[GGA-PBEsol] α-quartz-type carbon dioxide, at 2.5 GPa: volume = 7.1 Å³/atom [experiment: CO2 (Pa-3) at ambient pressure: volume = 14.82 Å³/atom (150 K, diffraction)]
[PET-MAD-S 1.6 (machine-learned potential)] C5MoNb2Ta2 (space group R-3m) (remark: without LO-TO splitting): highest zone-center phonon = 605 cm-1
[GGA-PBEsol] ordered Sc0.5In0.5N (space group R-3m): lowest optical phonon at the zone centre (negative if imaginary) = 133.2 cm⁻¹
[GGA-PBEsol] MoReSe4, 2D sheet, on the lattice of MoReS4: density of states within about 0.2 eV of the Fermi level = 0.391 states/eV per atom
[rev-vdW-DF2] ordered WS0.25Se1.75 (space group P3m1), +1.6% biaxial strain in the (0001) plane: lattice constant a = 3.338 Å, lattice constant c = 25.83 Å, density = 8.798 g/cm³, mean distance to the nearest neighbour = 2.536 Å, shortest distance from Se to its first shell of neighbours = 2.552 Å, longest distance from Se to its first shell of neighbours = 2.560 Å
[PBE+U] EuZrS3 (space group Pnma): lattice constant a = 7.168 Å, lattice constant b = 9.777 Å, lattice constant c = 6.720 Å [experiment: a = 8.465, b = 3.808, c = 13.823 Å (296 K, diffraction, on the paper's own axes)]
[GGA-PBEsol] Fe2MnNi9 (space group P-3m1), -0.75% uniaxial strain along [1-100]: volume = 10.6 Å³/atom
[GGA-PBEsol] ordered BaZr0.5Ti0.5O3 (space group P4/mmm), +3% uniaxial strain along [110], other dimensions held (remark: doubtful): hole mass (harmonic mean over directions) = 1.297 m_e
[WC] MoNbRh6 (space group P-6m2): calculated band gap = 0.00 eV
[GGA-PBEsol] CuGaS2 (space group Pmn21): volume = 15.6 Å³/atom [experiment: CuGaS2 (I-42d): volume = 18.75 Å³/atom (diffraction)]
[GGA-PBEsol] NiBr2, sheet: electron affinity = 5.16 eV
[GW (G0W0@LDA)] CaMgS2 (space group P4/mmm): calculated smallest direct gap = 3.650 eV
[GGA-PBE] AgGeLiS3 (space group P21): shortest distance from Li to its first shell of neighbours = 2.417 Å, longest distance from Li to its first shell of neighbours = 2.531 Å
[GGA-PBE] γ-MgH2 (space group Pbcn), +2% biaxial strain in the (001) plane: electron effective mass = 0.43 m_e
[PET-OMAD-S (machine-learned potential)] ordered Ga0.75Al0.25As0.5Sb0.5 (space group Pmm2): lowest optical phonon at the zone centre (negative if imaginary) = 53.02 cm⁻¹
[PET-MAD-S 1.6 (machine-learned potential)] AlAsB2P2 (space group P3m1): formation energy = -0.25 eV/atom
[LDA] CuInSe (space group Cmme): density of states at the Fermi level = 0.246 states/eV per atom
[LDA] cubic germanium monotelluride: calculated band gap = 0.21 eV [experiment: GeTe (R3m): optical gap = 0.8 eV (crystalline, approximate absorption edge, probably Burstein-shifted above the true gap)]
[PET-OMAD-S (machine-learned potential)] AuCuSn2 (space group C2/m), -3% uniaxial strain along [001]: energy relative to the unstrained cell = 7.087 meV/atom, uniaxial stress, positive in tension = -3.996 GPa
[PET-OMAD-S (machine-learned potential)] BaHf2O6Pb (space group P4/mmm), -2.4% biaxial strain in the (001) plane: energy relative to the unstrained cell = 20.66 meV/atom, mean in-plane stress, positive in tension = -10.32 GPa
[LDA] Ni3Te8V, 2D sheet, +0.75% biaxial strain in its plane: calculated band gap = 0.00 eV
[GGA-PBE] pyrite-type magnesium difluoride: calculated smallest direct gap = 6.739 eV [experiment: MgF2 (P42/mnm): band gap = 12.4 eV (reflectance)]
[r²SCAN] NbH (space group I4/mmm), +0.75% biaxial strain in the (001) plane: lowest optical phonon at the zone centre (negative if imaginary) = -388.8 cm⁻¹
[PET-OMat-S (machine-learned potential)] In5N2Sb3 (space group R3m): bulk modulus = 41 GPa
[MACE-MPA-0 (machine-learned potential)] CrCu2O4 (space group C2/c) (remark: without LO-TO splitting): highest zone-center phonon = 521 cm-1
[GGA-PBEsol] ZrTa3Si4 (space group Pm), +1.8% shear strain between [001] and [010]: mean distance to the nearest neighbour = 2.508 Å, shortest distance from Zr to its first shell of neighbours = 2.618 Å, longest distance from Zr to its first shell of neighbours = 2.794 Å
[GGA-PBEsol] AlInO3 (space group R3c): elastic Debye temperature = 619.6 K
[PET-OMat-S (machine-learned potential)] Al4N3P (space group Amm2): lowest optical phonon at the zone centre (negative if imaginary) = 165.0 cm⁻¹
[WC] SSeW, 2D sheet: calculated band gap = 1.62 eV
[r²SCAN] Al2CuRu (space group Cmme), -2.4% uniaxial strain along [100]: volume = 13.0 Å³/atom
[GGA-PBEsol] Al4GaInN6 (space group Cm), +1.6% biaxial strain in the (100) plane, other dimensions held (remark: doubtful): hole mass (harmonic mean over directions) = 0.845 m_e
[WC] FeNi2O6Sb (space group R3) (remark: doubtful: it includes the strain energy of another functional's geometry): formation energy = -1.11 eV/atom